Calculated properties

[DFT (PBE)] K2ClBr (R-3m), -0.8% biaxial strain in the (0001) plane: average volume per atom = 34.6 Å^3/atom
[DFT (PBE)] trigonal Pb2SbBr (P3m1, #156): average volume per atom = 39.4 Å^3/atom
[r2SCAN meta-GGA] half-Heusler LiInGe: average volume per atom = 21.1 Å^3/atom
[PET-OMAD-S (machine-learned potential)] AlGa3N4 (P3m1), -1.5% uniaxial strain along [11-20]: average volume per atom = 11.1 Å^3/atom
[PET-MAD-S 1.6 (machine-learned potential)] orthorhombic ordered NiGe0.5Si0.5 (Pmc21, #26), biaxial ε_∥ = -1.5%, (100) plane: average volume per atom = 12.5 Å^3/atom
[MACE-MPA-0 (machine-learned potential)] tetragonal ordered EuS0.5Te0.5 (P4/mmm, #123), uniaxial [001] strain of -1%: average volume per atom = 30.3 Å^3/atom
[MACE-MPA-0 (machine-learned potential)] TiHfO4 (Pmma): average volume per atom = 27.8 Å^3/atom
[CHGNet 0.3.0 (machine-learned potential)] monoclinic ordered Ba0.5Sr0.5TiO3 (Pm, #6), biaxial ε_∥ = +1.2%, (001) plane (remark: doubtful): average volume per atom = 13.0 Å^3/atom
[MACE-MPA-0 (machine-learned potential)] tetragonal Ce2MnN2Cl2 (I4/mmm, #139), uniaxial [001] strain of +1%: average volume per atom = 17.4 Å^3/atom
[DFT (PBE)] tetragonal W3ReO12 (P4/mmm, #123): average volume per atom = 14.0 Å^3/atom
[DFT (PBEsol)] monoclinic CoNi3Ge2Si2 (Pm, #6): average volume per atom = 12.3 Å^3/atom
[DFT-LDA] RhCo3 (P21/m), -1.5% biaxial strain in the (100) plane: average volume per atom = 10.8 Å^3/atom
[SevenNet-0+D3(BJ) (machine-learned potential)] monoclinic ordered Ge0.5Si2.5N4 (Pm, #6): average volume per atom = 10.8 Å^3/atom
[DFT-LDA] delta-WN, biaxial ε_∥ = -0.75%, (0001) plane: average volume per atom = 9.9 Å^3/atom; vs measured: unstrained WN (P-6m2): volume 10.23 Å³/atom (diffraction)
[DFT (PBEsol)] stannite Cu2CdGeSe4, biaxial ε_∥ = +0.75%, (110) plane: average volume per atom = 22.9 Å^3/atom
[DFT (PBEsol)] ScInN2 (C2/m): average volume per atom = 11.9 Å^3/atom
[DFT (PBE)] SnSiGe2 (R-3m): average volume per atom = 25.9 Å^3/atom
[MACE-MPA-0 (machine-learned potential)] tetragonal W2MoO9 (P4/mmm, #123): average volume per atom = 14.4 Å^3/atom
[r2SCAN meta-GGA] cubic PdNi (Fd-3m, #227): average volume per atom = 13.0 Å^3/atom
[PBE+D3(BJ)] Bi2Sb2Se3STe2 (Cm): average volume per atom = 28.3 Å^3/atom
[DFT (PBEsol)] rhombohedral MgZrO3 (R3c, #161): average volume per atom = 11.4 Å^3/atom
[DFT (PBEsol)] monoclinic ZrWMo2N4 (P2/m, #10), biaxial ε_∥ = -2%, (010) plane: average volume per atom = 10.1 Å^3/atom
[PET-MAD-S 1.6 (machine-learned potential)] trigonal Zn3SeTe2 (P3m1, #156): average volume per atom = 26.6 Å^3/atom
[DFT (PBEsol)] orthorhombic PbHfO2S (Pmm2, #25): average volume per atom = 17.0 Å^3/atom
[DFT (PBEsol)] trigonal Ga2AlAs3 (P3m1, #156), biaxial ε_∥ = +0.8%, (0001) plane: average volume per atom = 23.3 Å^3/atom
[r2SCAN meta-GGA] Ge2Sn (P3m1): average volume per atom = 26.8 Å^3/atom
[rev-vdW-DF2] orthorhombic PbGePBr (Pmn21, #31), biaxial ε_∥ = +2%, (010) plane: average volume per atom = 26.3 Å^3/atom
[SevenNet-0 (machine-learned potential)] orthorhombic ordered Sn0.0625Ge0.0625Si0.875 (Amm2, #38): average volume per atom = 21.2 Å^3/atom
[r2SCAN meta-GGA] trigonal Pt3Ni5Ge2Si2 (P3m1, #156): average volume per atom = 13.2 Å^3/atom
[MACE-MPA-0 (machine-learned potential)] tetragonal Y2O2Se (I4/mmm, #139): average volume per atom = 17.9 Å^3/atom
[DFT-LDA] WRu3 (Pmmm): average volume per atom = 13.8 Å^3/atom
[DFT (PBEsol)] BaCuF4 (Cmc21), -2% uniaxial strain along [001]: average volume per atom = 13.9 Å^3/atom; vs measured: unstrained BaCuF4 (Cmc21): volume 14.46 Å³/atom (diffraction)